First-principles data

r²SCAN run on CuScS₂ (No. 113) finished: lattice constant a = 5.994 Å, c-axis lattice parameter = 3.943 Å, crystallographic density D_x = 4.047 g/cm3, average distance from each atom to its closest neighbor = 2.422 Å
r²SCAN run on orthorhombic OsB₂ (No. 59) finished: lattice constant a = 2.874 Å, b = 4.684 Å, c-axis lattice parameter = 4.077 Å, crystallographic density D_x = 12.82 g/cm3, average distance from each atom to its closest neighbor = 1.934 Å, shortest bond length from Os to its first coordination sphere = 2.167 Å; vs measured: a = 4.684, b = 2.871, c = 4.075 Å (on the paper's own axes), density = 12.83 g/cm³ (orthorhombic, theoretical density)
r²SCAN run on Sn₃RhLa (No. 107) finished: lattice constant a = 4.783 Å, c-axis lattice parameter = 10.97 Å, crystallographic density D_x = 7.916 g/cm3, average distance from each atom to its closest neighbor = 2.744 Å
r²SCAN run on ordered MgSe₀.₅Te₀.₅ (No. 122) finished: lattice constant a = 6.203 Å, c-axis lattice parameter = 12.36 Å, crystallographic density D_x = 3.565 g/cm3, average distance from each atom to its closest neighbor = 2.637 Å, shortest bond length from Se to its first coordination sphere = 2.588 Å, distance from selenium to the furthest atom in its first coordination sphere = 2.588 Å
r²SCAN run on CuCsS (No. 63) finished: lattice constant a = 5.347 Å, b = 14.92 Å, c-axis lattice parameter = 5.080 Å, crystallographic density D_x = 3.744 g/cm3, average distance from each atom to its closest neighbor = 2.607 Å, shortest bond length from S to its first coordination sphere = 2.145 Å
r²SCAN+D3(BJ) run on ZrHfSe₂Te₂ (No. 12) finished: lattice constant a = 14.63 Å, b = 3.872 Å, c-axis lattice parameter = 6.695 Å, crystallographic density D_x = 6.614 g/cm3, average distance from each atom to its closest neighbor = 2.742 Å, ∠(a, c) of the conventional cell = 115.3 degrees
r²SCAN run on PbAg₂GeCl₆ (No. 146) finished: lattice constant a = 7.152 Å, c-axis lattice parameter = 18.80 Å, crystallographic density D_x = 4.236 g/cm3, average distance from each atom to its closest neighbor = 2.553 Å
r²SCAN run on Al₂Ga₃Y (No. 164) finished: lattice constant a = 4.520 Å, c-axis lattice parameter = 6.262 Å, crystallographic density D_x = 5.276 g/cm3, average distance from each atom to its closest neighbor = 2.743 Å